First-principles data

YNbO$_4$ (yttrium niobate) [#13], uniaxially strained by +2.4% along [100] by HISS (remark: without LO-TO splitting) => maximum zone-center phonon frequency (no LO-TO splitting) 837 cm⁻¹; vs lab value: unstrained YNbO4 (M fergusonite (monoclinic), C2/c): highest zone-centre phonon 815 cm⁻¹ (powder, Raman-active modes only, Raman spectroscopy)
KBaSb [#216] by PET-OMat-S (machine-learned potential) (remark: without LO-TO splitting) => maximum zone-center phonon frequency (no LO-TO splitting) 112 cm⁻¹
YSeO3F [P21/m], +1.5% uniaxial strain along [100] by r2SCAN (remark: without LO-TO splitting) => maximum zone-center phonon frequency (no LO-TO splitting) 866 cm⁻¹
Ta$_2$NbMo$_3$ [#166] by PET-OMAD-S (machine-learned potential) (remark: without LO-TO splitting) => maximum zone-center phonon frequency (no LO-TO splitting) 370 cm⁻¹
Hf$_2$AlC [#166], cell parameters taken from Hf$_2$GaC by PET-OMat-S (machine-learned potential) (remark: without LO-TO splitting) => maximum zone-center phonon frequency (no LO-TO splitting) 593 cm⁻¹
Bi$_2$Ga$_2$STe$_5$ [#160] by rVV10 (remark: without LO-TO splitting) => maximum zone-center phonon frequency (no LO-TO splitting) 201 cm⁻¹
Au$_7$Co [#225] by PBEsol (remark: not the ground state; without LO-TO splitting) => maximum zone-center phonon frequency (no LO-TO splitting) 170 cm⁻¹
antiperovskite Gd$_3$AlC, under biaxial strain of -1.2% in the (001) plane by PBEsol (remark: without LO-TO splitting) => maximum zone-center phonon frequency (no LO-TO splitting) 291 cm⁻¹
In$_2$TeS [#31], uniaxially strained by -1% along [001] by PBEsol (remark: doubtful: it relaxed to a cell whose proportions differ from the given one's by over 8%; without LO-TO splitting) => maximum zone-center phonon frequency (no LO-TO splitting) 289 cm⁻¹
Mg2CdZnTe4 [P-42m] by PBEsol (remark: without LO-TO splitting) => maximum zone-center phonon frequency (no LO-TO splitting) 263 cm⁻¹
BiGaSO6 [P312] by r2SCAN+D3(BJ) (remark: without LO-TO splitting) => maximum zone-center phonon frequency (no LO-TO splitting) 760 cm⁻¹
marcasite iron disulfide, at a pressure of 2 GPa by PET-OMAD-S (machine-learned potential) (remark: without LO-TO splitting) => maximum zone-center phonon frequency (no LO-TO splitting) 465 cm⁻¹; vs lab value: FeS2 (Pnnm) at ambient pressure: highest zone-centre phonon 455 cm⁻¹ (Raman scattering)
CdMg$_3$O$_4$ [#166] by r2SCAN (remark: without LO-TO splitting) => maximum zone-center phonon frequency (no LO-TO splitting) 640 cm⁻¹
Sn$_6$STe$_5$ [#164], at a pressure of 3 GPa by r2SCAN (remark: without LO-TO splitting) => maximum zone-center phonon frequency (no LO-TO splitting) 194 cm⁻¹
platinum nickel boride (PtNiB2) [#31] by PBEsol (remark: without LO-TO splitting) => maximum zone-center phonon frequency (no LO-TO splitting) 729 cm⁻¹
Y$_2$PdGe [#38] by r2SCAN (remark: without LO-TO splitting) => maximum zone-center phonon frequency (no LO-TO splitting) 191 cm⁻¹
Ba$_6$Bi$_3$IBr$_2$ [#12], cell parameters taken from Sr$_6$Bi$_3$IBr$_2$ by r2SCAN (remark: without LO-TO splitting) => maximum zone-center phonon frequency (no LO-TO splitting) 123 cm⁻¹
RbTlCuAuI$_4$ [#5], +1% strain along the [100] axis, no transverse cell relaxation by PET-OMat-S (machine-learned potential) (remark: without LO-TO splitting) => maximum zone-center phonon frequency (no LO-TO splitting) 243 cm⁻¹
L12 Mn$_3$Ge by r2SCAN (remark: without LO-TO splitting) => maximum zone-center phonon frequency (no LO-TO splitting) 262 cm⁻¹
Sc$_3$GaN [#221] by SevenNet-0 (machine-learned potential) (remark: without LO-TO splitting) => maximum zone-center phonon frequency (no LO-TO splitting) 314 cm⁻¹
LiPdIn$_2$ [#225] by PET-OMAD-S (machine-learned potential) (remark: without LO-TO splitting) => maximum zone-center phonon frequency (no LO-TO splitting) 309 cm⁻¹
Li$_2$O (lithium oxide) [#62], under biaxial strain of -2.4% in the (001) plane by r2SCAN+D3(BJ)-ATM (remark: without LO-TO splitting) => maximum zone-center phonon frequency (no LO-TO splitting) 715 cm⁻¹; vs lab value: unstrained Li2O (antifluorite, Fm-3m): highest zone-centre phonon 520 cm⁻¹ (powder, Raman spectroscopy)
AlSeCl$_7$ [#1], at a pressure of 8 GPa by r2SCAN+D3(BJ) (remark: without LO-TO splitting) => maximum zone-center phonon frequency (no LO-TO splitting) 581 cm⁻¹
Rb$_4$SeTe [#166], under biaxial strain of -3.6% in the (11$\bar{2}$0) plane by r2SCAN+D4 (remark: without LO-TO splitting) => maximum zone-center phonon frequency (no LO-TO splitting) 118 cm⁻¹
Hg$_4$Se$_3$S [#38], at a pressure of 1 GPa by PBEsol (remark: without LO-TO splitting) => maximum zone-center phonon frequency (no LO-TO splitting) 247 cm⁻¹
NbMo$_4$Pt$_2$Rh [#115] by PBEsol (remark: without LO-TO splitting) => maximum zone-center phonon frequency (no LO-TO splitting) 258 cm⁻¹
orthorhombic SiS2 [Ibam], +3% uniaxial strain along [100] by rVV10 (remark: doubtful: it relaxed to a cell whose proportions differ from the given one's by over 8%; without LO-TO splitting) => maximum zone-center phonon frequency (no LO-TO splitting) 588 cm⁻¹; vs lab value: unstrained SiS2 (bulk chain structure of edge-sharing tetrahedra, Ibam): highest zone-centre phonon 630 cm⁻¹ (Raman)
SrCaBr$_2$ [#166], +3% strain along the [1$\bar{1}$00] axis, no transverse cell relaxation by HSE06 (remark: without LO-TO splitting) => maximum zone-center phonon frequency (no LO-TO splitting) 145 cm⁻¹
TiNb$_2$Mo$_2$N$_5$ [#156] by PBEsol (remark: without LO-TO splitting) => maximum zone-center phonon frequency (no LO-TO splitting) 612 cm⁻¹
MoPt [#51] by HSE06 (remark: without LO-TO splitting) => maximum zone-center phonon frequency (no LO-TO splitting) 230 cm⁻¹
TeSe$_2$ [#166] by rev-vdW-DF2 (remark: without LO-TO splitting) => maximum zone-center phonon frequency (no LO-TO splitting) 214 cm⁻¹
Zn$_2$HgPI$_3$ [#6], cell parameters taken from Zn$_2$HgAsI$_3$ by PET-OMAD-S (machine-learned potential) (remark: without LO-TO splitting) => maximum zone-center phonon frequency (no LO-TO splitting) 367 cm⁻¹